DFT results

Within the study of a defect (r2SCAN, against HSE06's band edges), O_i in 14H-SiC (P3m1) is found to have an energy of formation of the defect with the Fermi energy at the gap centre, in the growth limit that favours it of 5.31 eV and an energy to form the interstitial from its elemental reservoir at a mid-gap Fermi level of 1.08 eV. Sr17Cu18CdP18(01-11) (P-3m1) was studied in r2SCAN, where its γ_surf equals 0.9 J/m2. Au_i in Al4GeO8 (C2/m) was studied in r2SCAN, against HSE06's band edges, where its donor energy level below the bottom of the conduction band equals 1.15 eV, its depth of the deepest CTL from the closest band edge equals 1.40 eV and its acceptor charge transition level referenced to the VBM equals 4.80 eV. La5TcSn2 (Ibam) (non-spin-polarized) was studied in r2SCAN+rVV10, where its average volume per atom equals 31 Å³/atom. Neutral V_O in CuRuO4 (I41md) (O-rich conditions) was studied in r2SCAN, where its defect formation enthalpy ΔH_f equals 1.0 eV. Within PBEsol, Zr6AlTe2 (P-62m) is found to have a ΔH_f of -0.6 eV/atom. Within HSE06, Sr2Ca(BO3)2 (C2/m) is found to have a theoretical direct band gap of 5.66 eV, a theoretical band gap including spin-orbit coupling of 5.66 eV, a D_calc of 3.99 g/cm3 and an E_hull (compound itself excluded from the hull) of 10 meV atom⁻¹. Within r2SCAN, AgPd5Se8(1 1 1) (F-43m) is found to have a γ_surf of 0.5 J/m2. Within r2SCAN, Zr3AlN (Cmcm) is found to have a magnetic moment per atom of 0.0 μ_B/atom. Within r2SCAN+rVV10, CsCuO (I4/mmm) is found to have a magnetic moment per atom of 0.0 μ_B/atom. Hf2FeGe2 (C2/m) was studied in r2SCAN, where its shear modulus equals 80 GPa and its modulus of elasticity in tension equals 203 GPa. The (101) surface of CaBi2 (Cmcm) was studied in r2SCAN+rVV10, where its γ_surf equals 0.7 J/m2. Within r2SCAN, TaCo3Ga2 (P-3m1) is found to have an average volume per atom of 13 Å³/atom. Within r2SCAN+rVV10, Ba2Hg (I4/mmm) is found to have an average volume per atom of 44 Å³/atom. As measured, it has a volume of 44.66 Å³/atom (diffraction). Within G0W0 with spin-orbit coupling, γ-TeO2 is found to have a theoretical bandgap energy of 4.7 eV. Experiment gives TeO2 (amorphous) an optical gap of 3.79 eV (UV optical absorption). Within HSE06, α-NaVO3 is found to have a ΔH_f of -2.4 eV/atom. When NaVO3 (C2/c) is measured, the formation enthalpy is -1145.8 kJ/mol (298 K). Mg3In2S6 (R3) was studied in r2SCAN, where its hydrogenic donor ionization energy E_D equals 74.7 meV, its effective donor Bohr radius a_D equals 12.3 Å and its effective static dielectric constant seen by a point charge equals 8.0. Within PBEsol, Pt5Ge2(1 0 0) (C2/c) is found to have a γ_surf of 1.2 J/m2. Th5Bi3 (P63/mcm) was studied in r2SCAN+rVV10, where its surface energy of the most stable facet and termination equals 1.02 J/m2. Mn3SnC (Pm-3m) was studied in r2SCAN, where its D_calc equals 7.17 g/cm3, its E_hull (compound itself excluded from the hull) equals -27 meV atom⁻¹, its cohesive energy E_c equals 4.21 eV/atom and its total DOS at the Fermi energy equals 0.77 per eV per atom. Within r2SCAN, Mg2B2O5 (P-1) is found to have a D_calc of 2.94 g/cm3, an E_hull (compound itself excluded from the hull) of -19 meV atom⁻¹ and a cohesive energy E_c of 6.17 eV/atom. When it is measured, the density is 2.92 g/cm³ (triclinic). MgGa2SnN4 (Pmn21) was studied in HSE06, where its theoretical direct band gap equals 2.61 eV and its theoretical band gap including spin-orbit coupling equals 2.61 eV. TiNb2(0 0 1) (C2/m) was studied in r2SCAN, where its γ_surf equals 2.0 J/m2. Y2Ge2O7 (P21/c) was studied in HSE06, where its theoretical direct band gap equals 5.81 eV.